First-principles data

Compound & Symmetry & Case & Functional & Atomic volume [Å^3/atom] & lab value \\
\hline
MgCd2SeTe2 & Cm & +1.5% uniaxial strain along [010] & PBEsol & 31.8 & - \\
SrRuO3 & C2/m, monoclinic & biaxial ε_∥ = +2%, (100) plane & MACE-MPA-0 (machine-learned potential) & 13.4 & unstrained SrRuO3 (Pnma): volume = 12.08 Å³/atom (diffraction) \\
wurtzite MgTe & - & biaxial ε_∥ = -1.2%, (0001) plane & PET-MAD-S 1.6 (machine-learned potential) & 33.3 & unstrained MgTe (P63mc): volume = 32.42 Å³/atom (diffraction) \\
ordered PbSe0.2Te0.8 & I4/mmm, tetragonal & - & MACE-MPA-0 (machine-learned potential) & 34.4 & - \\
NiSiAs & F-43m, cubic & - & SevenNet-0 (machine-learned potential) & 14.8 & - \\
Li3TlTe3 & Pm-3m, cubic & - & PBE & 31.2 & - \\
RbAgS & P4/nmm, tetragonal & - & PET-MAD-S 1.6 (machine-learned potential) & 25.6 & - \\
AlBP2 & C2/m, monoclinic & under 2 GPa pressure & optB88-vdW & 14.6 & - \\
Ti2NbAlC2 & P3m1, trigonal & under 6 GPa pressure & r²SCAN & 12.5 & - \\
TiSn3S4Se4 & C2/m, monoclinic & biaxial ε_∥ = +3%, (010) plane & LDA & 24.1 & - \\
polar orthorhombic ZrO2 & - & biaxial ε_∥ = -1.5%, (001) plane & CHGNet 0.3.0 (machine-learned potential) & 11.6 & unstrained ZrO2 (Pca21): volume = 11.28 Å³/atom (diffraction) \\
HfVN2 & Pmmn & - & r²SCAN & 10.1 & - \\